Computed values

formula; space group; system; measured; theory; result
trigonal ordered Ge0.25Si0.75; P3m1, trigonal; uniaxial [0001] strain of -1%; -; PBEsol; "elastic stiffness c33 207.3 GPa; elastic stiffness c44 45.99 GPa; strain-induced change in total energy 1.253 meV/atom; applied uniaxial stress (σ > 0 for tension) -1.948 GPa; Hill-averaged Poisson ratio 0.231; longitudinal wave velocity of the polycrystalline aggregate 7.283 km/s"
alpha-beryllium sulfate; -; +2% (001) biaxial strain; -; PBEsol; "elastic stiffness c33 82.39 GPa; elastic stiffness c44 31.10 GPa; strain-induced change in total energy 0.961 meV/atom; mean in-plane stress (negative in compression) 0.885 GPa; Hill-averaged Poisson ratio 0.102; longitudinal wave velocity of the polycrystalline aggregate 5.495 km/s"
tetragonal B3N2As; I-4m2, tetragonal; -0.8% (001) biaxial strain; -; PBEsol; "elastic stiffness c33 541.6 GPa; elastic stiffness c44 257.6 GPa; strain-induced change in total energy 1.828 meV/atom; mean in-plane stress (negative in compression) -4.570 GPa; Hill-averaged Poisson ratio 0.168; longitudinal wave velocity of the polycrystalline aggregate 11.05 km/s"
rhombohedral InBP2; R3m, rhombohedral; -; -; PBEsol; "elastic stiffness c33 242.5 GPa; elastic stiffness c44 41.29 GPa; Hill-averaged Poisson ratio 0.288; Vickers hardness (empirical model) 6.445 GPa; longitudinal wave velocity of the polycrystalline aggregate 5.729 km/s; transverse elastic wave velocity in the polycrystal 3.129 km/s"
trigonal HfSiC2; P3m1, trigonal; -1.6% (0001) biaxial strain; -; PBEsol; "elastic stiffness c33 274.1 GPa; elastic stiffness c44 27.62 GPa; strain-induced change in total energy 5.496 meV/atom; mean in-plane stress (negative in compression) -4.127 GPa; Hill-averaged Poisson ratio 0.362; longitudinal wave velocity of the polycrystalline aggregate 5.848 km/s"
rutile-type rhodium dioxide; -; -; -; PBEsol; "elastic stiffness c33 568.4 GPa; elastic stiffness c44 116.4 GPa; Hill-averaged Poisson ratio 0.334"
hexagonal TaTiCo6; P-6m2, hexagonal; -; -; r2SCAN; "elastic stiffness c33 486.3 GPa; elastic stiffness c44 115.3 GPa; Hill-averaged Poisson ratio 0.286; longitudinal wave velocity of the polycrystalline aggregate 6.321 km/s; transverse elastic wave velocity in the polycrystal 3.459 km/s; Debye temperature from elastic constants 510.0 K"
delafossite CuAlO2; R-3m; at 6 GPa; -; PBEsol; "elastic stiffness c33 644.4 GPa; elastic stiffness c44 34.70 GPa; Hill-averaged Poisson ratio 0.321; longitudinal wave velocity of the polycrystalline aggregate 7.768 km/s; transverse elastic wave velocity in the polycrystal 3.988 km/s; Debye temperature from elastic constants 625.4 K"
wurtzite AlN; P63mc; at 10 GPa; "AlN (P63mc) at ambient pressure: longitudinal speed of sound = 10.79 km/s (ceramic, average over several tests, plate impact tests), transverse speed of sound = 6.27 km/s (ceramic, density 3.23 g/cm3); AlN (hexagonal, P63mc) at ambient pressure: C44 = 118 GPa (single crystal, 298 K); AlN (wurtzite, P63mc) at ambient pressure: C33 = 395 GPa, Poisson's ratio = 0.239, Debye temperature = 1150 K"; PBEsol; "elastic stiffness c33 381.5 GPa; elastic stiffness c44 114.2 GPa; Hill-averaged Poisson ratio 0.286; longitudinal wave velocity of the polycrystalline aggregate 10.84 km/s; transverse elastic wave velocity in the polycrystal 5.931 km/s; Debye temperature from elastic constants 914.0 K"
TiNb2C3; P-3m1; -; -; PBEsol; "elastic stiffness c33 534.9 GPa; elastic stiffness c44 233.3 GPa; intraband plasma frequency ωp (isotropic average) 6.166 eV; intraband plasma frequency ωp (E ∥ ab) 6.097 eV; c-axis Drude plasma frequency 6.302 eV; (ρλ)_avg over directions 9.098 10⁻¹⁶ Ω m²"
tetragonal W2Al3; I4/mmm, tetragonal; -; -; PBEsol; "elastic stiffness c33 291.4 GPa; elastic stiffness c44 110.8 GPa; intraband plasma frequency ωp (isotropic average) 4.537 eV; intraband plasma frequency ωp (E ∥ ab) 4.765 eV; c-axis Drude plasma frequency 4.043 eV; (ρλ)_avg over directions 12.15 10⁻¹⁶ Ω m²"
InGaN2; P-4m2; -; -; PBEsol; "elastic stiffness c33 220.1 GPa; elastic stiffness c44 104.5 GPa; Hill-averaged Poisson ratio 0.300; Vickers hardness (empirical model) 11.07 GPa; longitudinal wave velocity of the polycrystalline aggregate 6.216 km/s; transverse elastic wave velocity in the polycrystal 3.322 km/s"
A-lanthanum oxide; -; -; Debye temperature = 433 K; PBEsol; "elastic stiffness c33 134.0 GPa; elastic stiffness c44 64.80 GPa; Hill-averaged Poisson ratio 0.341; longitudinal wave velocity of the polycrystalline aggregate 5.191 km/s; transverse elastic wave velocity in the polycrystal 2.549 km/s; Debye temperature from elastic constants 338.6 K"
HfTa3B8; P6/mmm; -; -; PBEsol; "elastic stiffness c33 459.9 GPa; elastic stiffness c44 246.6 GPa; highest phonon frequency at q = 0 for the cell used in the calculation 815.0 cm^-1; Hill-averaged Poisson ratio 0.209; longitudinal wave velocity of the polycrystalline aggregate 7.028 km/s; transverse elastic wave velocity in the polycrystal 4.263 km/s"
trigonal CaBe2As2; P-3m1, trigonal; -; -; PBEsol; "elastic stiffness c33 147.1 GPa; elastic stiffness c44 35.71 GPa; Hill-averaged Poisson ratio 0.234; longitudinal wave velocity of the polycrystalline aggregate 5.913 km/s; transverse elastic wave velocity in the polycrystal 3.483 km/s; Debye temperature from elastic constants 444.3 K"
Ir3Sn2S2; R-3m; -; -; r2SCAN; "elastic stiffness c33 225.3 GPa; elastic stiffness c44 62.46 GPa; Hill-averaged Poisson ratio 0.283; longitudinal wave velocity of the polycrystalline aggregate 4.373 km/s; transverse elastic wave velocity in the polycrystal 2.406 km/s; Debye temperature from elastic constants 304.1 K"
trigonal SrGaSiH; P3m1, trigonal; -; -; PBEsol; "elastic stiffness c33 65.67 GPa; elastic stiffness c44 44.29 GPa; Hill-averaged Poisson ratio 0.180; longitudinal wave velocity of the polycrystalline aggregate 5.196 km/s; transverse elastic wave velocity in the polycrystal 3.247 km/s; Debye temperature from elastic constants 405.7 K"
TiNbCP; P4/mmm; -; -; PBEsol; "elastic stiffness c33 482.2 GPa; elastic stiffness c44 89.74 GPa; Hill-averaged Poisson ratio 0.244; longitudinal wave velocity of the polycrystalline aggregate 8.117 km/s; transverse elastic wave velocity in the polycrystal 4.725 km/s; Debye temperature from elastic constants 664.7 K"
PtCuAl3; P3m1; -; -; r2SCAN; "elastic stiffness c33 317.6 GPa; elastic stiffness c44 78.87 GPa; intraband plasma frequency ωp (isotropic average) 5.357 eV; intraband plasma frequency ωp (E ∥ ab) 5.621 eV; c-axis Drude plasma frequency 4.786 eV; (ρλ)_avg over directions 16.83 10⁻¹⁶ Ω m²"
wurtzite magnesium sulfide; -; -; -; PBEsol; "elastic stiffness c33 77.18 GPa; elastic stiffness c44 17.67 GPa; Hill-averaged Poisson ratio 0.361; longitudinal wave velocity of the polycrystalline aggregate 6.256 km/s; transverse elastic wave velocity in the polycrystal 2.921 km/s; Debye temperature from elastic constants 346.8 K"
hexagonal Zr2TiN; P63/mmc, hexagonal; -; -; PBEsol; "elastic stiffness c33 252.9 GPa; elastic stiffness c44 56.96 GPa; Hill-averaged Poisson ratio 0.287; longitudinal wave velocity of the polycrystalline aggregate 6.142 km/s; transverse elastic wave velocity in the polycrystal 3.358 km/s; Debye temperature from elastic constants 439.3 K"
rhombohedral KLaO2; R-3m, rhombohedral; -; -; LDA; "elastic stiffness c33 99.78 GPa; elastic stiffness c44 28.83 GPa; Hill-averaged Poisson ratio 0.278; longitudinal wave velocity of the polycrystalline aggregate 5.186 km/s; transverse elastic wave velocity in the polycrystal 2.878 km/s; Debye temperature from elastic constants 367.2 K"
rhombohedral YTlSe2; R-3m, rhombohedral; -; -; PBEsol; "elastic stiffness c33 77.84 GPa; elastic stiffness c44 31.12 GPa; Hill-averaged Poisson ratio 0.256; longitudinal wave velocity of the polycrystalline aggregate 3.438 km/s; transverse elastic wave velocity in the polycrystal 1.968 km/s; Debye temperature from elastic constants 214.9 K"
trigonal Nb2C (diniobium carbide); P-3m1, trigonal; -; -; PBEsol; "elastic stiffness c33 427.8 GPa; elastic stiffness c44 32.62 GPa; intraband plasma frequency ωp (isotropic average) 3.188 eV; intraband plasma frequency ωp (E ∥ ab) 3.160 eV; c-axis Drude plasma frequency 3.245 eV; (ρλ)_avg over directions 19.48 10⁻¹⁶ Ω m²"
rhombohedral germanium telluride; -; +1.2% (0001) biaxial strain; unstrained GeTe (R3m): Poisson's ratio = 0.27 (resonant ultrasound spectroscopy at room temperature), longitudinal speed of sound = 3437 m/s; PBEsol; "elastic stiffness c33 55.49 GPa; elastic stiffness c44 30.52 GPa; strain-induced change in total energy 2.308 meV/atom; mean in-plane stress (negative in compression) 1.164 GPa; Hill-averaged Poisson ratio 0.220; longitudinal wave velocity of the polycrystalline aggregate 3.578 km/s"
tetragonal ordered CdSe0.5Te0.5; P-4m2, tetragonal; -; -; PBEsol; "elastic stiffness c33 56.30 GPa; elastic stiffness c44 20.22 GPa; Hill-averaged Poisson ratio 0.358; longitudinal wave velocity of the polycrystalline aggregate 3.382 km/s; transverse elastic wave velocity in the polycrystal 1.589 km/s; Debye temperature from elastic constants 169.3 K"
TiWAlC; P-6m2; -; -; PBEsol; "elastic stiffness c33 321.0 GPa; elastic stiffness c44 138.3 GPa; Hill-averaged Poisson ratio 0.223; longitudinal wave velocity of the polycrystalline aggregate 6.474 km/s; transverse elastic wave velocity in the polycrystal 3.865 km/s; Debye temperature from elastic constants 538.9 K"
D022 TaGa3; -; -; -; PBEsol; "elastic stiffness c33 263.6 GPa; elastic stiffness c44 77.37 GPa; intraband plasma frequency ωp (E ∥ ab) 2.623 eV; (ρλ)_avg over directions 37.55 10⁻¹⁶ Ω m²; product of resistivity and electron mean free path in the ab plane 40.70 10⁻¹⁶ Ω m²; Hill-averaged Poisson ratio 0.244"
tetragonal MgGa2GeN4; I-4, tetragonal; -; -; PBEsol; "elastic stiffness c33 253.4 GPa; elastic stiffness c44 136.1 GPa; Hill-averaged Poisson ratio 0.271; longitudinal wave velocity of the polycrystalline aggregate 7.552 km/s; transverse elastic wave velocity in the polycrystal 4.234 km/s; Debye temperature from elastic constants 621.2 K"
LiNbO3-type lithium osmate; R3c, rhombohedral; -; -; PBEsol; "elastic stiffness c33 254.2 GPa; elastic stiffness c44 116.9 GPa; Hill-averaged Poisson ratio 0.281; longitudinal wave velocity of the polycrystalline aggregate 5.881 km/s; transverse elastic wave velocity in the polycrystal 3.244 km/s; Debye temperature from elastic constants 504.1 K"
rhombohedral KYS2; R-3m, rhombohedral; -1.5% (0001) biaxial strain; -; PBEsol; "elastic stiffness c33 84.67 GPa; elastic stiffness c44 30.13 GPa; mean in-plane stress (negative in compression) -1.660 GPa; Hill-averaged Poisson ratio 0.246; longitudinal wave velocity of the polycrystalline aggregate 5.339 km/s; transverse elastic wave velocity in the polycrystal 3.097 km/s"
hexagonal KZnSb; P63/mmc, hexagonal; -; -; PBEsol; "elastic stiffness c33 29.90 GPa; elastic stiffness c44 12.09 GPa; Hill-averaged Poisson ratio 0.216; longitudinal wave velocity of the polycrystalline aggregate 3.638 km/s; transverse elastic wave velocity in the polycrystal 2.190 km/s; Debye temperature from elastic constants 230.7 K"